Relaxed structures from a DFT study of Se on O's site in ZrSiO4 (I41/amd)

They can include metastable forms and reference structures, such as a clean host or a free molecule. Learned potentials proposed many of the starting structures, and made any amorphous part.

A periodic cell (O63SeSi16Zr16, charge -2), relaxed in HSE06 with forces of up to 0.23 eV/Å left:
96
Lattice="6.6226 -6.6226 5.988 6.6226 6.6226 5.988 -6.6226 -6.6226 5.988" pbc="T T T"
O -1.246 -1.867 2.706
O 1.246 -1.865 2.705
Si 0 -1.74 3.733
Zr 3.266 1.67 3.759
O 3.266 -0.435 4.141
O 3.335 -2.873 4.157
O 0 -2.933 4.848
O -0.001 -0.488 4.783
Zr 0 -5.094 5.218
Si 3.299 -1.65 5.216
O -4.499 -4.91 5.61
O 4.498 -4.908 5.61
O -2.091 -4.986 5.677
O 2.09 -4.986 5.677
O 2.104 1.613 5.723
O 4.529 1.663 5.655
O 2.097 -1.665 6.299
O 4.527 -1.606 6.264
Si -3.333 -4.96 6.732
Si 3.332 -4.96 6.733
Zr 0 -1.712 6.71
Zr 6.623 -1.574 6.664
Zr 6.623 4.799 6.664
Si 3.332 1.653 6.755
O 6.627 -3.592 7.018
O 0 -6.189 7.138
O 6.623 0.456 7.101
O 6.623 2.8 7.144
O 0 -3.769 7.161
Se 6.619 -6.144 7.471
O -3.35 -6.173 7.812
O 3.349 -6.173 7.812
O -3.353 -3.74 7.802
O 3.352 -3.74 7.803
O 3.321 0.444 7.826
O 3.313 2.866 7.825
Zr -3.342 -8.281 8.221
Zr 3.341 -8.282 8.22
Si 0 -4.979 8.225
Zr 3.345 -1.632 8.221
Si 6.623 1.604 8.238
O -1.234 -8.251 8.633
O 1.234 -8.251 8.633
Si 6.623 -4.004 8.632
O -1.222 -1.681 8.626
O 1.221 -1.681 8.626
O 5.343 -1.431 8.617
O 7.902 -1.43 8.618
O -1.225 -4.985 9.289
O 1.224 -4.985 9.29
O 5.406 1.617 9.305
O 7.839 1.617 9.305
O 5.376 -4.744 9.497
O 7.869 -4.746 9.497
Si 6.623 -1.913 9.619
Si 0 -8.264 9.675
Zr 3.356 -4.953 9.747
Si 0 -1.664 9.689
Zr 3.31 1.655 9.739
Zr 9.935 1.655 9.74
O 3.287 -9.496 10.146
O 3.358 -7.058 10.129
O 3.33 -2.856 10.141
O 9.914 -2.855 10.14
O 3.259 -0.424 10.172
O 9.987 -0.424 10.173
O -0.001 -9.467 10.732
O 0 -2.923 10.731
O -0.001 -7.041 10.752
O 0 -0.474 10.771
O 6.622 -0.544 10.757
O 6.622 -2.868 11.039
Zr -0.001 -11.554 11.201
Si 3.324 -8.272 11.204
Zr 0 -4.982 11.19
Si 3.309 -1.652 11.224
Si 9.936 -1.653 11.224
Zr 6.623 -4.984 11.312
O 2.093 -4.961 11.643
O 4.519 -5.009 11.711
O 4.526 -8.288 12.287
O 2.096 -8.227 12.252
O 2.096 -1.742 12.29
O 11.15 -1.743 12.29
O 4.5 -1.626 12.318
O 8.745 -1.626 12.317
Si 3.291 -4.97 12.743
Zr 6.623 -1.659 12.698
O 6.622 -6.232 13.155
O 6.623 -3.784 13.219
O 3.301 -6.179 13.814
O 3.308 -3.756 13.812
Zr 3.277 -8.255 14.209
Si 6.623 -5.023 14.24
O 5.394 -5.018 15.289
O 7.851 -5.019 15.289

A periodic cell (O63SeSi16Zr16, charge +6), relaxed in DD-RSH-CAM with forces of up to 0.26 eV/Å left:
96
Lattice="6.6226 -6.6226 5.988 6.6226 6.6226 5.988 -6.6226 -6.6226 5.988" pbc="T T T"
O 1.107 -1.621 2.544
Si 0.103 -1.596 3.789
Zr 3.389 1.556 3.866
O 3.265 -2.896 4.142
O 3.26 -0.492 4.166
O -0.056 -2.847 4.747
O 0.138 -0.397 4.83
Zr -0.006 -4.974 5.224
Si 3.267 -1.706 5.231
O -4.56 -5.156 5.627
O 2.15 -4.998 5.647
O -2.122 -4.927 5.685
O 4.654 -4.891 5.737
O 2.133 1.635 5.7
O 4.544 1.577 5.685
O 2.085 -1.717 6.325
O 4.489 -1.721 6.284
Zr 6.531 -1.608 6.603
Zr 6.733 4.669 6.567
Si -3.354 -5.079 6.687
Si 3.351 -4.827 6.658
Zr 0.024 -1.654 6.741
Si 3.334 1.594 6.766
O -0.006 -6.169 7.1
O 6.846 -3.798 7.06
O 0.009 -3.749 7.128
O 6.664 0.378 7.164
O 6.559 2.78 7.156
O 3.688 -6.222 7.695
O -3.726 -3.767 7.708
O 3.329 0.403 7.833
O 3.364 2.81 7.84
O -3.306 -6.166 7.854
O 3.26 -3.817 7.875
Se 5.386 -6.212 8.058
Zr -3.298 -8.291 8.217
Si -0.023 -4.968 8.188
Si 7.928 -3.704 8.216
Zr 3.299 -1.662 8.231
Zr 3.118 -8.471 8.253
Si 6.623 1.571 8.252
O -1.25 -8.266 8.604
O 1.15 -8.252 8.598
O 5.442 -1.673 8.576
O -1.165 -1.621 8.65
O 7.831 -2.115 8.719
O 1.231 -1.603 8.659
O 5.35 -7.83 8.758
O 5.285 -5.197 9.322
O 1.181 -5.05 9.284
O -1.231 -4.939 9.272
O 5.422 1.603 9.329
O 7.837 1.633 9.308
O 7.902 -4.783 9.372
Si -0.062 -8.251 9.667
Si 6.527 -1.725 9.746
Si 0.041 -1.611 9.734
Zr 3.341 1.592 9.736
Zr 9.919 1.663 9.696
Zr 3.142 -4.901 9.882
O 3.198 -7.068 10.11
O 10.041 -2.888 10.117
O 3.363 -0.463 10.132
O 3.259 -9.492 10.157
O 3.323 -2.865 10.157
O 9.981 -0.463 10.156
O -0.015 -9.453 10.736
O 0.064 -2.91 10.735
O 6.685 -0.487 10.743
O -0.075 -7.062 10.759
O 6.464 -2.917 10.811
O 0.005 -0.465 10.902
Zr 0.055 -11.488 11.052
Si 3.255 -8.251 11.23
Zr -0.026 -5.032 11.191
Si 10.004 -1.698 11.228
Si 3.344 -1.648 11.215
Zr 6.668 -4.955 11.305
O 4.49 -4.968 11.642
O 2.057 -4.929 11.69
O 4.496 -8.256 12.301
O 2.064 -8.225 12.336
O 2.121 -1.67 12.274
O 8.77 -1.713 12.299
O 11.215 -1.7 12.346
O 4.521 -1.625 12.305
Si 3.309 -4.942 12.736
Zr 6.586 -1.644 12.674
O 6.613 -6.169 13.13
O 6.642 -3.748 13.124
O 3.298 -6.152 13.818
O 3.298 -3.747 13.807
Zr 3.465 -8.147 14.224
Si 6.621 -4.958 14.189
O 5.422 -4.963 15.277
O 7.84 -4.939 15.258

A periodic cell (O63SeSi16Zr16, charge +5, net moment 1 μB), relaxed in DD-RSH-CAM with forces of up to 0.18 eV/Å left:
96
Lattice="6.6226 -6.6226 5.988 6.6226 6.6226 5.988 -6.6226 -6.6226 5.988" pbc="T T T"
O 1.159 -1.704 2.565
Si 0.123 -1.609 3.784
Zr 3.388 1.551 3.881
O 3.286 -2.891 4.138
O 3.262 -0.492 4.169
O -0.063 -2.848 4.756
O 0.167 -0.405 4.826
Zr 0.002 -4.972 5.223
Si 3.273 -1.709 5.232
O -4.586 -5.146 5.624
O 2.119 -4.97 5.642
O 4.582 -4.957 5.693
O -2.137 -4.933 5.68
O 2.135 1.646 5.706
O 4.549 1.587 5.69
O 2.088 -1.717 6.324
O 4.499 -1.697 6.279
Zr 6.528 -1.604 6.605
Zr 6.716 4.67 6.589
Si -3.372 -5.089 6.676
Si 3.317 -4.948 6.716
Zr 0.029 -1.655 6.741
Si 3.336 1.628 6.778
O -0.021 -6.168 7.101
O 6.824 -3.82 7.087
O -0.011 -3.745 7.131
O 6.671 0.375 7.165
O 6.563 2.776 7.152
O -3.729 -3.768 7.696
O -3.328 -6.175 7.845
O 3.382 -6.205 7.784
O 3.304 -3.792 7.839
O 3.326 0.422 7.836
O 3.367 2.848 7.84
Se 5.735 -6.124 8.124
Zr -3.294 -8.31 8.206
Zr 3.159 -8.344 8.236
Si -0.037 -4.967 8.185
Si 7.939 -3.694 8.215
Zr 3.302 -1.677 8.232
Si 6.622 1.57 8.251
O -1.241 -8.268 8.605
O 1.16 -8.256 8.602
O 5.446 -1.664 8.575
O 5.438 -7.802 8.711
O 7.829 -2.107 8.712
O -1.166 -1.613 8.657
O 1.226 -1.609 8.662
O 1.156 -5.021 9.287
O -1.245 -4.945 9.268
O 5.42 1.604 9.323
O 7.834 1.635 9.306
O 5.332 -5.158 9.386
O 7.918 -4.756 9.387
Si -0.049 -8.259 9.667
Si 6.527 -1.72 9.748
Si 0.04 -1.611 9.741
Zr 3.331 1.616 9.719
Zr 9.912 1.665 9.731
Zr 3.164 -4.956 9.782
O 3.286 -9.482 10.147
O 3.224 -7.074 10.142
O 3.321 -2.881 10.138
O 10.038 -2.888 10.108
O 3.356 -0.467 10.129
O 9.961 -0.471 10.148
O -0.025 -9.459 10.744
O 0.046 -2.904 10.745
O 6.683 -0.481 10.741
O -0.065 -7.065 10.757
O 6.472 -2.908 10.814
O 0.003 -0.464 10.906
Zr 0.008 -11.505 11.051
Si 3.266 -8.27 11.238
Zr -0.008 -5.027 11.183
Si 3.336 -1.667 11.2
Si 9.992 -1.702 11.225
Zr 6.65 -4.954 11.306
O 4.496 -4.976 11.639
O 2.061 -4.948 11.659
O 4.502 -8.264 12.314
O 2.063 -8.248 12.333
O 2.109 -1.681 12.262
O 8.75 -1.72 12.281
O 11.198 -1.699 12.337
O 4.516 -1.638 12.296
Si 3.302 -4.949 12.715
Zr 6.597 -1.645 12.679
O 6.61 -6.172 13.131
O 6.628 -3.75 13.127
O 3.289 -6.156 13.81
O 3.294 -3.755 13.794
Zr 3.466 -8.137 14.225
Si 6.615 -4.959 14.188
O 5.412 -4.967 15.271
O 7.822 -4.942 15.264

A periodic cell (O63SeSi16Zr16, charge +4), relaxed in DD-RSH-CAM with forces of up to 0.26 eV/Å left:
96
Lattice="6.6226 -6.6226 5.988 6.6226 6.6226 5.988 -6.6226 -6.6226 5.988" pbc="T T T"
O 1.196 -1.804 2.591
O -1.141 -1.218 2.664
Si 0.11 -1.612 3.758
Zr 3.392 1.552 3.902
O 3.303 -2.887 4.136
O 3.26 -0.492 4.175
O -0.078 -2.843 4.763
O 0.177 -0.426 4.832
Zr 0 -4.959 5.226
Si 3.278 -1.711 5.233
O -4.604 -5.143 5.626
O 4.523 -4.965 5.636
O 2.096 -4.944 5.637
O -2.151 -4.938 5.683
O 2.14 1.632 5.721
O 4.555 1.588 5.699
O 2.097 -1.729 6.33
O 4.505 -1.688 6.279
Zr 6.53 -1.596 6.606
Zr 6.688 4.698 6.631
Si -3.39 -5.09 6.677
Si 3.303 -4.984 6.723
Zr 0.033 -1.654 6.726
Si 3.34 1.629 6.789
O -0.026 -6.167 7.108
O 6.825 -3.819 7.116
O -0.02 -3.743 7.134
O 6.562 2.781 7.145
O 6.673 0.38 7.167
O -3.731 -3.757 7.685
O 3.198 -6.209 7.788
O 3.346 -3.799 7.826
O 3.33 0.419 7.844
O 3.364 2.849 7.845
O -3.345 -6.171 7.851
Se 5.983 -6.087 8.105
Zr -3.304 -8.315 8.206
Zr 3.191 -8.294 8.22
Si -0.032 -4.965 8.191
Si 7.95 -3.67 8.231
Zr 3.302 -1.69 8.239
Si 6.617 1.579 8.249
O -1.239 -8.269 8.611
O 1.167 -8.277 8.606
O 5.446 -1.651 8.577
O 7.829 -2.078 8.709
O -1.165 -1.606 8.658
O 1.226 -1.619 8.669
O 1.154 -4.989 9.296
O -1.244 -4.946 9.271
O 5.415 1.609 9.321
O 7.828 1.639 9.303
O 5.369 -5.178 9.395
O 7.962 -4.668 9.452
Si -0.041 -8.268 9.67
Zr 3.208 -4.986 9.732
Si 0.037 -1.615 9.748
Zr 3.32 1.625 9.72
Zr 9.905 1.672 9.739
Si 6.522 -1.706 9.753
O 3.243 -7.082 10.143
O 3.321 -2.886 10.133
O 10.048 -2.883 10.095
O 3.346 -0.471 10.134
O 9.939 -0.472 10.142
O 3.293 -9.487 10.151
O 6.676 -0.467 10.743
O -0.033 -9.467 10.755
O -0.052 -7.067 10.756
O 0.026 -2.894 10.764
O 6.461 -2.892 10.817
O -0.004 -0.46 10.904
Zr -0.03 -11.527 11.063
Si 3.271 -8.278 11.235
Zr 0.012 -5.012 11.179
Si 3.323 -1.675 11.202
Si 9.974 -1.706 11.216
Zr 6.637 -4.962 11.276
O 2.071 -4.957 11.646
O 4.504 -4.982 11.633
O 4.502 -8.265 12.316
O 2.063 -8.246 12.326
O 2.093 -1.682 12.262
O 8.73 -1.734 12.263
O 11.169 -1.709 12.328
O 4.505 -1.639 12.298
Si 3.306 -4.95 12.703
Zr 6.598 -1.649 12.687
O 6.61 -6.178 13.128
O 6.617 -3.754 13.122
O 3.29 -6.156 13.801
O 3.303 -3.757 13.784
Zr 3.472 -8.13 14.224
Si 6.612 -4.962 14.182
O 5.407 -4.974 15.265
O 7.81 -4.949 15.27

A periodic cell (O63SeSi16Zr16, charge +3, net moment 1 μB), relaxed in DD-RSH-CAM with forces of up to 0.21 eV/Å left:
96
Lattice="6.6226 -6.6226 5.988 6.6226 6.6226 5.988 -6.6226 -6.6226 5.988" pbc="T T T"
O 1.175 -1.775 2.646
O -1.261 -1.892 2.722
Si -0.017 -1.738 3.749
Zr 3.409 1.563 3.888
O 3.272 -2.873 4.131
O 3.264 -0.477 4.176
O 0.037 -0.481 4.773
O 0.013 -2.903 4.867
Si 3.263 -1.698 5.232
Zr -0.006 -4.977 5.256
O 4.483 -4.891 5.586
O -4.617 -5.137 5.665
O 2.079 -4.969 5.655
O -2.157 -4.938 5.688
O 2.125 1.605 5.683
O 4.546 1.594 5.706
O 2.09 -1.699 6.34
O 4.493 -1.684 6.274
Zr 6.525 -1.548 6.569
Si -3.388 -5.067 6.69
Si 3.301 -4.967 6.709
Zr 0.033 -1.672 6.734
Si 3.315 1.61 6.775
Zr 6.605 4.737 6.78
O 6.936 -3.554 7.048
O -0.027 -6.174 7.13
O 6.607 2.762 7.141
O -0.017 -3.749 7.178
O 6.675 0.397 7.174
O -3.691 -3.715 7.688
O 3.328 -6.208 7.762
Se 6.053 -5.925 7.812
O 3.325 -3.791 7.821
O 3.316 0.405 7.838
O 3.303 2.819 7.84
O -3.323 -6.141 7.87
Zr -3.334 -8.301 8.206
Zr 3.275 -8.342 8.23
Si -0.011 -4.976 8.215
Si 7.987 -3.581 8.227
Zr 3.294 -1.682 8.258
Si 6.613 1.587 8.264
O -1.243 -8.256 8.599
O 1.183 -8.262 8.595
O 5.449 -1.641 8.585
O -1.158 -1.589 8.684
O 1.225 -1.608 8.708
O 7.883 -2.024 8.788
O 5.414 -5.216 9.258
O 1.194 -5.001 9.297
O -1.218 -4.94 9.299
O 5.405 1.606 9.329
O 7.827 1.626 9.313
O 7.95 -4.689 9.359
Si -0.031 -8.243 9.644
Zr 3.264 -5 9.706
Zr 3.3 1.627 9.725
Zr 9.905 1.688 9.726
Si 6.521 -1.71 9.763
Si 0.034 -1.593 9.801
O 3.3 -7.103 10.122
O 3.314 -2.887 10.145
O 10.047 -2.885 10.1
O 9.942 -0.457 10.142
O 3.206 -9.526 10.207
O 3.324 -0.469 10.153
O -0.043 -9.443 10.718
O -0.046 -7.035 10.73
O 0.012 -2.868 10.811
O 6.457 -2.924 10.799
O 6.652 -0.485 10.772
O -0.032 -0.424 10.943
Zr -0.045 -11.494 11.094
Si 3.274 -8.279 11.241
Zr 0.033 -4.962 11.198
Zr 6.626 -5.015 11.223
Si 3.289 -1.677 11.225
Si 9.954 -1.699 11.209
O 2.102 -4.971 11.629
O 4.524 -4.984 11.595
O 4.515 -8.288 12.315
O 2.091 -8.159 12.345
O 2.074 -1.666 12.307
O 8.718 -1.734 12.251
O 11.144 -1.701 12.32
O 4.491 -1.641 12.301
Si 3.329 -4.937 12.684
Zr 6.604 -1.676 12.697
O 6.615 -6.187 13.106
O 6.62 -3.775 13.109
O 3.334 -6.133 13.792
O 3.314 -3.746 13.768
Zr 3.491 -8.104 14.222
Si 6.616 -4.977 14.179
O 5.406 -4.974 15.258
O 7.806 -4.975 15.278

A periodic cell (O63SeSi16Zr16, charge +2), relaxed in DD-RSH-CAM with forces of up to 0.19 eV/Å left:
96
Lattice="6.6226 -6.6226 5.988 6.6226 6.6226 5.988 -6.6226 -6.6226 5.988" pbc="T T T"
O -1.261 -1.854 2.721
O 1.192 -1.845 2.672
Si -0.013 -1.736 3.747
Zr 3.405 1.572 3.915
O 3.293 -2.883 4.139
O 3.254 -0.482 4.177
O 0.051 -0.491 4.79
O -0.011 -2.902 4.869
Si 3.258 -1.7 5.232
Zr -0.007 -4.973 5.259
O -4.615 -5.145 5.645
O 4.486 -4.917 5.605
O 2.083 -4.969 5.653
O -2.165 -4.943 5.707
O 2.143 1.569 5.732
O 4.558 1.594 5.715
O 2.088 -1.711 6.34
O 4.483 -1.663 6.276
Zr 6.516 -1.51 6.557
Si -3.408 -5.082 6.697
Si 3.303 -4.985 6.714
Zr 0.023 -1.671 6.728
Si 3.339 1.604 6.8
Zr 6.565 4.797 6.773
O 6.873 -3.471 7.016
O -0.023 -6.173 7.132
O 6.594 2.792 7.141
O -0.013 -3.754 7.175
O 6.686 0.426 7.182
O 3.287 -6.216 7.765
Se 6.423 -5.939 7.79
O 3.342 -3.795 7.812
O -3.331 -6.151 7.882
O 3.344 0.402 7.862
O 3.319 2.822 7.852
Zr -3.352 -8.306 8.207
Zr 3.286 -8.324 8.228
Si 0.002 -4.976 8.222
Si 7.893 -3.662 8.221
Zr 3.295 -1.689 8.262
Si 6.614 1.623 8.263
O 1.183 -8.262 8.587
O -1.247 -8.249 8.591
O 5.432 -1.613 8.591
O -1.177 -1.6 8.661
O 1.213 -1.623 8.69
O 7.855 -2.056 8.784
O 5.468 -5.263 9.18
O 1.214 -4.989 9.294
O -1.212 -4.934 9.299
O 5.41 1.622 9.339
O 7.832 1.646 9.311
O 7.994 -4.552 9.542
Si -0.033 -8.242 9.636
Zr 3.336 -5.024 9.665
Zr 3.288 1.625 9.741
Zr 9.912 1.682 9.723
Si 6.516 -1.705 9.759
Si 0.017 -1.6 9.776
O 3.301 -7.109 10.122
O 3.315 -2.894 10.142
O 10.082 -2.877 10.094
O 9.914 -0.462 10.131
O 3.199 -9.527 10.208
O 3.306 -0.477 10.155
O -0.055 -9.437 10.706
O -0.044 -7.022 10.716
O -0.006 -2.863 10.797
O 6.398 -2.899 10.816
O 6.66 -0.473 10.765
O -0.036 -0.425 10.895
Zr -0.066 -11.503 11.143
Si 3.267 -8.283 11.239
Zr 6.636 -5.009 11.2
Zr 0.062 -4.936 11.196
Si 3.275 -1.685 11.225
Si 9.938 -1.7 11.201
O 2.117 -4.976 11.623
O 4.535 -5 11.578
O 8.699 -1.75 12.235
O 4.499 -8.311 12.319
O 2.088 -8.143 12.342
O 2.059 -1.667 12.304
O 11.117 -1.704 12.315
O 4.473 -1.634 12.305
Si 3.34 -4.952 12.675
Zr 6.589 -1.675 12.691
O 6.606 -6.19 13.11
O 6.615 -3.778 13.108
O 2.857 -10.372 13.675
O 3.339 -6.146 13.786
O 3.333 -3.758 13.758
Zr 3.449 -8.132 14.216
Si 6.614 -4.978 14.184
O 5.401 -4.978 15.261
O 7.809 -4.977 15.274

A periodic cell (O63SeSi16Zr16, charge +1, net moment 1 μB), relaxed in DD-RSH-CAM with forces of up to 0.24 eV/Å left:
96
Lattice="6.6226 -6.6226 5.988 6.6226 6.6226 5.988 -6.6226 -6.6226 5.988" pbc="T T T"
O -1.191 -1.754 2.636
O 1.252 -1.861 2.7
Si 0.015 -1.694 3.72
Zr 3.331 1.675 3.768
O 3.299 -0.449 4.136
O 3.372 -2.878 4.169
O 0.023 -0.426 4.735
O -0.024 -2.865 4.843
Si 3.321 -1.652 5.226
Zr 0.014 -4.956 5.269
O -4.517 -4.887 5.608
O -2.101 -4.986 5.675
O 2.148 -4.967 5.662
O 4.585 -4.978 5.66
O 2.128 1.629 5.693
O 4.545 1.633 5.655
O 2.109 -1.66 6.294
O 4.529 -1.623 6.303
Zr 6.587 4.597 6.629
Si 3.365 -4.966 6.732
Si -3.33 -4.945 6.721
Zr 0.003 -1.674 6.705
Zr 6.623 -1.6 6.711
Si 3.342 1.638 6.748
O 0.016 -6.173 7.147
O 6.625 2.707 7.138
O 0.01 -3.767 7.156
O 6.576 -3.575 7.197
O 6.636 0.381 7.177
Se 6.95 -6.253 7.289
O -3.471 -6.165 7.79
O 3.396 -6.171 7.815
O -3.305 -3.754 7.809
O 3.34 -3.758 7.806
O 3.344 0.439 7.828
O 3.353 2.854 7.813
Zr -3.325 -8.317 8.23
Zr 3.326 -8.286 8.23
Si 0.003 -4.974 8.223
Zr 3.312 -1.657 8.229
Si 6.635 1.554 8.273
Si 6.635 -4.466 8.489
O -1.208 -8.27 8.621
O 1.217 -8.278 8.625
O -1.209 -1.683 8.605
O 1.209 -1.687 8.616
O 5.403 -1.618 8.686
O 7.835 -1.645 8.687
O -1.216 -5.011 9.283
O 1.21 -4.993 9.297
O 5.427 1.624 9.326
O 7.843 1.628 9.327
O 5.397 -4.745 9.424
O 7.862 -4.605 9.478
Si 0.003 -8.278 9.681
Zr 3.295 -4.957 9.743
Si -0.005 -1.68 9.678
Zr 9.93 1.645 9.73
Zr 3.341 1.651 9.726
Si 6.617 -1.6 9.751
O 3.315 -9.482 10.134
O 3.321 -7.067 10.134
O 3.293 -2.868 10.142
O 9.959 -0.446 10.15
O 9.98 -2.865 10.152
O 3.269 -0.443 10.162
O -0.021 -2.952 10.721
O -0.013 -0.49 10.743
O -0.001 -9.476 10.757
O 0.005 -7.078 10.767
O 6.633 -0.4 10.822
O 6.586 -2.795 10.853
Zr 0.009 -11.524 11.051
Si 3.314 -8.274 11.214
Zr 0.008 -5.062 11.175
Si 3.286 -1.664 11.221
Si 9.944 -1.656 11.219
Zr 6.627 -4.944 11.299
O 2.088 -4.984 11.645
O 4.508 -4.988 11.67
O 2.1 -8.273 12.286
O 4.521 -8.267 12.285
O 2.061 -1.745 12.278
O 11.165 -1.695 12.285
O 4.483 -1.634 12.31
O 8.745 -1.648 12.3
Si 3.296 -4.987 12.73
Zr 6.618 -1.63 12.705
O 6.627 -6.192 13.114
O 6.624 -3.761 13.126
O 3.288 -6.19 13.806
O 3.303 -3.779 13.805
Zr 3.315 -8.279 14.212
Si 6.627 -4.983 14.173
O 5.419 -4.976 15.243
O 7.836 -4.97 15.241

A periodic cell (O63SeSi16Zr16), relaxed in DD-RSH-CAM with forces of up to 0.29 eV/Å left:
96
Lattice="6.6226 -6.6226 5.988 6.6226 6.6226 5.988 -6.6226 -6.6226 5.988" pbc="T T T"
O 1.252 -1.877 2.714
O -1.209 -1.791 2.656
Si 0.009 -1.698 3.72
Zr 3.321 1.667 3.748
O 3.283 -0.444 4.14
O 3.363 -2.871 4.167
O 0.013 -0.432 4.739
O -0.021 -2.866 4.852
Si 3.315 -1.649 5.224
Zr 0.016 -4.955 5.266
O -4.461 -4.862 5.569
O 4.548 -4.95 5.626
O -2.073 -4.967 5.669
O 2.131 -4.97 5.669
O 2.123 1.629 5.694
O 4.537 1.633 5.653
O 2.106 -1.659 6.295
O 4.523 -1.615 6.301
Zr 6.569 4.653 6.631
Si -3.309 -4.954 6.716
Si 3.359 -4.966 6.727
Zr 0.001 -1.669 6.7
Zr 6.619 -1.613 6.719
Si 3.337 1.637 6.746
O 6.623 2.728 7.135
O 0.012 -6.173 7.157
O 0.012 -3.762 7.162
O 6.563 -3.572 7.218
O 6.636 0.391 7.176
Se 6.977 -6.259 7.256
O -3.311 -6.164 7.799
O 3.382 -6.172 7.809
O -3.325 -3.754 7.803
O 3.343 -3.756 7.799
O 3.339 0.436 7.825
O 3.339 2.852 7.812
Zr -3.336 -8.304 8.222
Zr 3.332 -8.286 8.228
Si 0.005 -4.97 8.228
Zr 3.317 -1.658 8.228
Si 6.635 1.575 8.265
Si 6.618 -4.569 8.451
O -1.21 -8.279 8.628
O 1.217 -8.276 8.633
O -1.213 -1.689 8.6
O 1.21 -1.69 8.612
O 5.401 -1.607 8.69
O 7.835 -1.635 8.689
O -1.205 -4.988 9.298
O 1.216 -4.989 9.298
O 5.427 1.631 9.32
O 7.843 1.635 9.322
O 5.389 -4.733 9.445
O 7.839 -4.618 9.487
Si 0.001 -8.281 9.69
Zr 3.307 -4.959 9.739
Si -0.006 -1.683 9.672
Zr 3.339 1.661 9.732
Zr 9.936 1.655 9.737
Si 6.617 -1.604 9.752
O 3.313 -9.47 10.126
O 3.323 -7.06 10.138
O 3.3 -2.871 10.131
O 9.965 -2.868 10.143
O 3.277 -0.451 10.165
O 9.952 -0.45 10.151
O -0.02 -2.941 10.721
O -0.016 -0.492 10.729
O 0.002 -9.473 10.772
O 0.001 -7.071 10.766
O 6.632 -0.397 10.819
O 6.59 -2.785 10.866
Zr 0.009 -11.538 11.078
Si 3.311 -8.272 11.212
Zr 0.004 -5.04 11.184
Si 3.298 -1.677 11.22
Si 9.927 -1.663 11.215
Zr 6.627 -4.931 11.283
O 2.091 -4.982 11.647
O 4.507 -4.987 11.678
O 2.098 -8.266 12.286
O 4.516 -8.27 12.285
O 2.091 -1.79 12.282
O 11.141 -1.721 12.282
O 4.502 -1.645 12.301
O 8.73 -1.648 12.298
Si 3.296 -4.985 12.735
Zr 6.614 -1.63 12.716
O 6.628 -6.191 13.117
O 6.627 -3.765 13.132
O 3.285 -6.193 13.806
O 3.313 -3.784 13.814
Zr 3.305 -8.281 14.212
Si 6.627 -4.986 14.185
O 5.412 -4.985 15.244
O 7.838 -4.975 15.248

A periodic cell (O63SeSi16Zr16, charge -1, net moment 1 μB), relaxed in DD-RSH-CAM with forces of up to 0.13 eV/Å left:
96
Lattice="6.6226 -6.6226 5.988 6.6226 6.6226 5.988 -6.6226 -6.6226 5.988" pbc="T T T"
O -1.234 -1.846 2.702
O 1.233 -1.846 2.702
Si 0 -1.721 3.735
Zr 3.29 1.667 3.763
O 3.278 -0.442 4.146
O 3.334 -2.86 4.159
O 0 -0.472 4.776
O 0 -2.9 4.856
Zr 0 -5.019 5.241
Si 3.305 -1.648 5.223
O -4.495 -4.91 5.604
O 4.494 -4.909 5.604
O -2.099 -4.98 5.677
O 2.099 -4.98 5.677
O 2.117 1.617 5.722
O 4.531 1.651 5.661
O 2.105 -1.66 6.303
O 4.52 -1.61 6.282
Si -3.335 -4.962 6.73
Si 3.334 -4.962 6.73
Zr 0 -1.691 6.713
Zr 6.623 -1.576 6.667
Zr 6.623 4.756 6.664
Si 3.336 1.643 6.759
O 6.624 -3.569 7.046
O 0 -6.175 7.142
O 6.623 0.437 7.146
O 6.623 2.779 7.145
O 0 -3.769 7.16
Se 6.621 -6.155 7.402
O -3.352 -6.169 7.81
O 3.351 -6.169 7.81
O -3.346 -3.751 7.803
O 3.346 -3.751 7.803
O 3.341 0.44 7.831
O 3.324 2.852 7.827
Zr -3.34 -8.286 8.224
Zr 3.34 -8.286 8.224
Si 0 -4.973 8.226
Zr 3.323 -1.648 8.228
Si 6.622 1.604 8.253
O -1.219 -8.251 8.624
O 1.219 -8.251 8.624
Si 6.623 -4.215 8.551
O -1.211 -1.681 8.624
O 1.211 -1.68 8.624
O 5.379 -1.565 8.65
O 7.866 -1.565 8.65
O -1.212 -4.982 9.294
O 1.212 -4.982 9.294
O 5.415 1.63 9.318
O 7.829 1.63 9.318
O 5.378 -4.717 9.503
O 7.868 -4.718 9.503
Si 0 -8.256 9.673
Si 6.623 -1.761 9.697
Si 0 -1.665 9.692
Zr 3.316 1.657 9.742
Zr 9.929 1.657 9.741
Zr 3.332 -4.955 9.751
O 3.288 -9.483 10.147
O 3.345 -7.064 10.134
O 3.301 -2.858 10.144
O 9.944 -2.858 10.144
O 3.277 -0.442 10.166
O 9.969 -0.442 10.167
O 0 -9.45 10.735
O 0 -2.916 10.739
O 0 -7.044 10.753
O 0 -0.48 10.764
O 6.622 -0.487 10.776
O 6.623 -2.831 10.951
Zr 0 -11.529 11.149
Si 3.318 -8.27 11.211
Zr 0 -4.992 11.19
Si 3.305 -1.66 11.224
Si 9.941 -1.66 11.225
Zr 6.622 -4.972 11.306
O 2.092 -4.972 11.649
O 4.506 -5.005 11.71
O 4.518 -8.283 12.291
O 2.102 -8.232 12.27
O 2.099 -1.738 12.293
O 11.146 -1.738 12.293
O 4.501 -1.64 12.306
O 8.744 -1.64 12.306
Si 3.286 -4.979 12.747
Zr 6.623 -1.644 12.702
O 6.623 -6.207 13.147
O 6.623 -3.779 13.172
O 3.281 -6.183 13.819
O 3.298 -3.77 13.815
Zr 3.299 -8.271 14.216
Si 6.623 -4.998 14.218
O 5.404 -4.992 15.27
O 7.841 -4.992 15.27
